## Cu2CdSnO4 (space group P-3m1), +3.6% biaxial strain in the (0001) plane
DFT-PBEsol results
spin polarisation near the Fermi level: -38.84 %
maximum local spin moment: 0.180 μB
average in-plane stress (tensile positive): 3.938 GPa

## CdHgZnSe3 (space group #156)
DFT-PBEsol results
remark: doubtful
elastic stiffness coefficient c44: 15.38 GPa
Voigt-Reuss-Hill Poisson ratio ν_VRH: 0.363
vL (polycrystal): 3.456 km s⁻¹
transverse sound velocity vt of the polycrystalline aggregate: 1.601 km s⁻¹
Debye temperature (elastic): 180.1 K

## Na (space group I4/mmm)
DFT-r2SCAN results
elastic stiffness coefficient c44: 5.56 GPa

## LaIr2 (space group Fd-3m)
MACE-MPA-0 (machine-learned potential) results
cell volume per atom: 19.4 Å³/atom
experiment: volume = 18.92 Å³/atom (diffraction)

## VGeSi (space group #22), biaxial ε∥ = +0.8%, (010) plane
DFT (LDA) results
mean density of states in a window of roughly ±0.2 eV centred on EF: 0.627 states/eV per atom
strain energy per atom: 2.320 meV per atom
average in-plane stress (tensile positive): 3.420 GPa

## C40 TaSi2 (space group #181), biaxial ε∥ = -1.5%, (11-20) plane
DFT (LDA) results
mean density of states in a window of roughly ±0.2 eV centred on EF: 0.324 states/eV per atom

## hcp Ru (space group #194), biaxial ε∥ = -1%, (0001) plane
GFN1-xTB (tight binding) results
cell volume per atom: 13.8 Å³/atom
experiment: unstrained Ru (P63/mmc): volume = 13.57 Å³/atom (diffraction)

## ZrNi3Si8 (space group #21)
DFT-PBEsol results
mass per unit volume: 5.097 g/cm^3
average nearest-neighbor distance: 2.460 Å
unit cell dimension a: 4.755 Å
lattice constant b: 8.774 Å
cell length c: 7.683 Å
mean distance between the Ni site and its first-shell neighbors: 2.736 Å

## In2Al3P5 (space group #44)
DFT-PBEsol results
electron effective mass m*: 0.34 mₑ

## CuAu-ordered GaAlN2, biaxial ε∥ = -1%, (110) plane
HSE06@PBE results
theoretical electronic band gap: 4.00 eV

## Ba2TiSi2O8 (space group #100)
DFT (LDA) results
remark: doubtful
directionally averaged hole effective mass (harmonic mean): 2.012 mₑ

## HfZrSi2O8 (space group #119), under uniaxial strain of +2.4% in the [100] direction
DFT-PBE results
theoretical direct band gap: 4.876 eV

## Ga3AlAs4 (space group #8), +1% (001) biaxial strain, out-of-plane dimension fixed
DFT-PBEsol results
remark: without LO-TO splitting
maximum zone-center phonon frequency (no LO-TO splitting): 348 cm^-1

## AuCuSn8 (space group #21), under uniaxial strain of +0.8% in the [010] direction
DFT-PBE results
cell volume per atom: 25.6 Å³/atom

## CsReN2F2 (space group #15), under uniaxial strain of -1% in the [100] direction
DFT-PBEsol results
strain energy per atom: 0.586 meV per atom
uniaxial tensile stress (negative in compression): -0.705 GPa

## C40 CrSi2 (space group #180), under uniaxial strain of +1% in the [0001] direction
SevenNet-0 (machine-learned potential) results
remark: without LO-TO splitting
maximum zone-center phonon frequency (no LO-TO splitting): 347 cm^-1
experiment: unstrained CrSi2 (P6422): highest zone-centre phonon = 456 cm⁻¹ (single crystal, 295 K, circularly polarised Raman)

## HfSiO4 (space group F-43m)
DFT-PBEsol results
remark: without LO-TO splitting
maximum zone-center phonon frequency (no LO-TO splitting): 1071 cm^-1
experiment: HfSiO4 (I41/amd): highest zone-centre phonon = 1018 cm⁻¹ (Raman spectroscopy)

## BiTe (space group P-3m1), +2.4% biaxial strain in the (0001) plane, other dimensions held
PET-OMat-S+D3(BJ) (machine-learned potential) results
strain energy per atom: 10.91 meV per atom
average in-plane stress (tensile positive): 2.047 GPa

## Co2Ni3Si10 (space group Immm)
PET-OMat-S (machine-learned potential) results
cell volume per atom: 13.0 Å³/atom

## BiTaAs2Cl2 (space group P-6m2)
PBE+D3(BJ) results
cell volume per atom: 21.4 Å³/atom

## ilmenite-type ZnSnO3 (space group #148)
MACE-MPA-0 (machine-learned potential) results
heat of formation: -1.67 eV per atom

## BaSrF4 (space group #123)
TPSS results
electron effective mass m*: 0.55 mₑ

## ZrSi7C4Ge4 (space group #156)
GFN1-xTB (tight binding) results
cell volume per atom: 16.2 Å³/atom

## AgZnSi (space group #187), constrained to the CdZnSi lattice
DFT-PBE results
average nearest-neighbor distance: 2.653 Å
mean distance between the silver site and the 12 closest atoms: 3.092 Å

## BeZn2S2Se (space group #156)
GLLB-SC results
electron effective mass m*: 0.21 mₑ

## W5GeSi2 (space group Ima2)
PET-MAD-S 1.6 (machine-learned potential) results
GH: 126.8 GPa
VRH-averaged elastic modulus E: 325.3 GPa
Voigt-Reuss-Hill Poisson ratio ν_VRH: 0.283
vL (polycrystal): 5.278 km s⁻¹
transverse sound velocity vt of the polycrystalline aggregate: 2.905 km s⁻¹
Debye temperature (elastic): 395.5 K

## HfSn2SiO8 (space group #47), biaxial ε∥ = -1%, (001) plane
DFT-PBE results
theoretical direct band gap: 1.720 eV

## Hg4SnGeSe8 (space group #5)
DFT-PBE results
theoretical direct band gap: 0.323 eV

## Sn2GeSi3N8 (space group #6)
DFT (LDA) results
remark: doubtful: it includes the strain energy of another functional's geometry
heat of formation: -0.72 eV per atom

## PbSnSSe (space group #38), +1.6% [100] uniaxial strain, lateral dimensions fixed
HSE06@PBE results
theoretical electronic band gap: 1.13 eV

## rhombohedral GeSe (space group R3m), +1% biaxial strain in the (0001) plane
PET-MAD-S 1.6 (machine-learned potential) results
remark: doubtful: it relaxed to a cell whose proportions differ from the given one's by over 8%; without LO-TO splitting
maximum zone-center phonon frequency (no LO-TO splitting): 167 cm^-1
experiment: unstrained GeSe (gamma, hexagonal layered, P63mc): highest zone-centre phonon = 269 cm⁻¹ (Raman spectroscopy)

## Cr2MoO9 (space group #65), constrained to the W2MoO9 lattice
DFT (LDA) results
mean density of states in a window of roughly ±0.4 eV centred on EF: 0.418 states/eV per atom
maximum local spin moment: 0.000 μB